Compound & Space group & System & Functional & Remark & V/N [A^3/atom] & lab value \\
\hline
Al4NiPtRu2 & P4/mmm & - & PBEsol & - & 13.1 & - \\
Ca2NaSb3O10 & P4/mmm & - & MACE-MPA-0 (machine-learned potential) & - & 14.5 & - \\
HfGeSi & Fdd2 & - & PBE & - & 17.1 & - \\
C5Si7 & P3m1 & 4.5 GPa & PBEsol & doubtful: the k-mesh, or the interpolation on it, may be too coarse & 11.4 & - \\
NaZnHBr2 & Pmmm & - & PBEsol+D3(BJ) & - & 18.8 & - \\
PbHfSr2O6 & Fm-3m & - & PBE & - & 14.9 & - \\
KNbO3 (potassium niobium oxide) & C2/m & - & WC & - & 15.7 & KNbO3 (P4mm): volume = 12.98 Å³/atom (diffraction) \\
rock-salt terbium arsenide & - & +1% uniaxial strain parallel to [110] & r2SCAN & - & 25.1 & unstrained TbAs (Fm-3m): volume = 24.69 Å³/atom (diffraction) \\